## barium titanate (BaTiO3) in Amm2, uniaxially strained by +4.5% along [100]
GW (G₀W₀@PBE) results
calculated band gap: 3.6 eV
measured: unstrained BaTiO3 (P4mm): band gap = 3.25 eV

## paraelectric lithium tantalate, under biaxial strain of +4.5% in the (0001) plane
r2SCAN results
calculated band gap: 3.5 eV
measured: unstrained LiTaO3 (near-stoichiometric ferroelectric LiTaO3, R3c): optical gap = 4.7 eV (UV-visible-NIR absorption)

## ZrSiC2 in R3m, +3.6% equibiaxial strain in (0001), other strain components zero
HSE06@PBE results
calculated band gap: 1.9 eV

## Ti2N2O in Cmc21, lattice parameters set to Ge2N2O values
HSEsol results
calculated band gap: 3.1 eV

## Y2GeSiO7 in Cm, under biaxial strain of +0.75% in the (010) plane
HSE06@PBE results
calculated band gap: 6.1 eV

## HZO (HfZrO4) in P21/c
r2SCAN results
calculated band gap: 4.2 eV

## Sn2Ge2Se3Te in Pm, uniaxially strained by +1.6% along [010]
HSE06@PBE results
calculated band gap: 0.7 eV

## CdZn3Te4 in P63mc
r2SCAN results
calculated band gap: 1.6 eV

## MoWNb in P3m1, under biaxial strain of -2% in the (0001) plane
PBEsol results
calculated band gap: 0.0 eV

## PdIrMn6 in P-6m2, uniaxially strained by +1.6% along [0001]
LDA (VWN) results
calculated band gap: 0.0 eV

## In12P6As3BiSb2 in P1
HSEsol results
remark: doubtful: the step to a band edge, which was taken from another method's bands, may not hold here
calculated band gap: 0.0 eV

## MgHgSeTe in P3m1, on the lattice of CdHgSeTe
PBE results
calculated band gap: 0.0 eV

## GaSc4YN6 in P4mm
HSE06 results
calculated band gap: 1.0 eV

## rhombohedral BiAlO3 in R3c, -1.2% uniaxial strain along [0001]
HSEsol results
calculated band gap: 3.9 eV

## InB3N4 in P-43m
HSE06@PBE results
calculated band gap: 4.7 eV

## GaIn7N8 in P3m1
HSE06 results
calculated band gap: 0.9 eV

## NbHf2FeO8 in Cmm2
r2SCAN results
calculated band gap: 1.5 eV

## Ti2LaKO6 in Amm2, pressure: 8 GPa
GW (G₀W₀@PBE) results
calculated band gap: 3.4 eV

## Zn3S2Se in P3m1, under biaxial strain of -1.2% in the (11-20) plane
PBE+D3(BJ) results
calculated band gap: 1.5 eV

## MnRuLa2O6 in Fm-3m
PBE+U results
calculated band gap: 0.0 eV

## Cs2Nb2I3Br3 in Amm2, -0.5% biaxial strain in the (001) plane
r2SCAN results
calculated band gap: 0.9 eV

## Pt4S3Se5 in P3m1, P3m1 atomic arrangement with 38% mixed pairs
LDA results
calculated band gap: 0.0 eV

## TiZrS4 in P-3m1
HSEsol results
remark: doubtful: the step to a band edge, which was taken from another method's bands, may not hold here
calculated band gap: 0.7 eV

## β-silicon nitride, [0001]–[11-20] shear strain: +4.5%
HSE06@PBE results
calculated band gap: 5.7 eV
measured: unstrained Si3N4 (amorphous): band gap = 5.0 eV (approximate value)